Computed values

PBEsol gives F6HfNa2 (#162) (remark: doubtful) a volume of 13.8 Å³ per atom. As measured, TeZr (P-6m2) has a volume of 23.68 Å³/atom (diffraction). r2SCAN gives TeZr (#216) a volume of 34.2 Å³ per atom. r2SCAN gives IrO12Y6 (#148) a volume of 13.5 Å³ per atom. PBEsol predicts that PPbPd5 (#123) has a volume of 15.7 Å³ per atom. PBEsol gives Be2SnGeAs4 (I-4) a volume of 20.8 Å³ per atom. MACE-MPA-0 (machine-learned potential) gives Cs3I2ORb (#71) a volume of 46.0 Å³ per atom. Measurements on Ga (Cmcm) find a volume of 18.63 Å³/atom (220 K, diffraction). r2SCAN gives Ga (R-3m) a volume of 17.8 Å³ per atom. PBEsol gives GaIn4Sb5 (#82) a volume of 33.3 Å³ per atom.